How well do first-principles methods describe CuInTe2 (I-42d)?

Density
- calculated, PBEsol: 6.079 g/cm³
- calculated, HSE06: 5.89 g/cm³
- calculated, HSE06+D3: 6.21 g/cm³
- calculated, HSEsol: 6.11 g/cm³
- calculated, PBE: 5.75 g/cm³
- calculated, r2SCANh: 5.96 g/cm³
- calculated, LDA: 6.336 g/cm³
- calculated, rev-vdW-DF2: 5.86 g/cm³
- calculated, r2SCAN+rVV10: 6.04 g/cm³
- calculated, r2SCAN: 5.94 g/cm³
- expt.: 6.1 g/cm³ (chalcopyrite)
- expt.: 6.02 g/cm³ (chalcopyrite)
- expt.: 6 g/cm³ (chalcopyrite)

Lattice constant c
- calculated, rev-vdW-DF2: 12.55 Å
- calculated, optB86b-vdW: 12.54 Å
- calculated, r2SCAN+D4: 12.43 Å
- calculated, PBE+D3: 12.43 Å
- calculated, vdW-DF2: 13.06 Å
- calculated, optB88-vdW: 12.62 Å
- calculated, PBEsol: 12.39 Å
- calculated, r2SCAN+D3: 12.41 Å
- calculated, LDA: 12.22 Å
- calculated, r2SCAN: 12.49 Å
- calculated, BLYP: 12.95 Å
- calculated, PBE0: 12.52 Å
- calculated, AM05: 12.43 Å
- calculated, PBE: 12.64 Å
- expt.: 12.365 Å (chalcopyrite, 298 K)
- expt.: 12.36 Å (tetragonal)
- expt.: 12.34 Å (chalcopyrite, powder, X-ray diffraction)

Transverse speed of sound
- calculated, optB88-vdW: 1.764 km/s
- calculated, PBE: 1.84 km/s
- calculated, PBEsol: 1.847 km/s
- calculated, AM05: 1.88 km/s
- calculated, vdW-DF-cx: 1.78 km/s
- calculated, rev-vdW-DF2: 1.78 km/s
- calculated, LDA: 1.89 km/s
- calculated, r2SCAN+D3: 1.91 km/s
- calculated, PET-MAD-S 1.6 (machine-learned potential): 1.774 km/s
- calculated, r2SCAN: 1.92 km/s
- calculated, revTPSS: 1.81 km/s
- calculated, BEEF-vdW: 1.78 km/s
- calculated, CHGNet 0.3.0 (machine-learned potential): 0.538 km/s
- calculated, LAK: 1.95 km/s
- expt.: 1.85 km/s (at room temperature, by ultrasonic pulse-echo, on a polycrystal)